Computed values

NbSTe in R3m, #160
functional: PBE+D3(BJ)
V/N: 21.7 Å³/atom

Ga2InAs3 in P3m1
functional: DFT (PBE)
V/N: 25.7 Å³/atom

V2Al3C4 in P63/mmc, #194
functional: DFT (PBE)
V/N: 10.4 Å³/atom

RuNbN2 in I41/amd
functional: DFT (PBEsol)
V/N: 10.1 Å³/atom

NaInS2 in R-3m, #166, +2% biaxial strain in the (0001) plane
functional: DFT-LDA
V/N: 20.4 Å³/atom
expt.: unstrained NaInS2 (R-3m): volume 20.76 Å³/atom (diffraction)

W2Mo2S3Se5 in Cm, #8, -1% biaxial strain in the (100) plane
functional: PET-OMat-S+D3(BJ) (machine-learned potential)
V/N: 18.7 Å³/atom

LaY4P5 in R-3m
functional: SevenNet-0 (machine-learned potential)
V/N: 23.8 Å³/atom

CuAlNBr in I212121, #24, -0.8% biaxial strain in the (001) plane
functional: DFT (PBEsol)
V/N: 16.1 Å³/atom